First-principles data

cubic Sn4GeC3 (P-43m, No. 215) by DFT (PBEsol) (remark: doubtful: it includes the strain energy of another functional's geometry) → formation energy 0.8 eV/atom
rhombohedral Pb7S4Se3 (R3m, No. 160) by SCAN (remark: doubtful) → hole mass (harmonic mean over directions) 0.121 m_e
orthorhombic CuTaS3 (Pnma, No. 62), ε_biax = +1.5% in the (001) plane, all other strains zero by r2SCAN meta-GGA → energy relative to the unstrained cell 3.665 meV/atom, mean in-plane stress, positive in tension 2.025 GPa
monoclinic TaW2Ge3Si3 (Cm, No. 8) by PET-OMAD-S (machine-learned potential) (remark: without LO-TO splitting) → highest zone-center phonon 375 cm-1
GaBN2 (Pmm2) by r2SCAN+D3(BJ) → volume 12 Å³/atom
WGeSiO6 (P2), at 3 GPa by rev-vdW-DF2 → longest distance from W to its first shell of neighbours 1.838 Å, change in volume -9.975 %
3R-tungsten disulfide (R3m, No. 160), (0001)-plane biaxial strain: -1.5% by r2SCAN+D3(BJ) → calculated smallest direct gap 2.209 eV [expt.: unstrained WS2 (3R, R3m): smallest direct gap = 2.06 eV (77 K, A exciton transition energy, exciton binding not added)]
wurtzite AlAs (P63mc), on the lattice of GaAs by DFT-LDA → calculated smallest direct gap 1.847 eV [expt.: unstrained AlAs (zincblende, F-43m): smallest direct gap = 3.02 eV (300 K, earlier measurement quoted from literature)]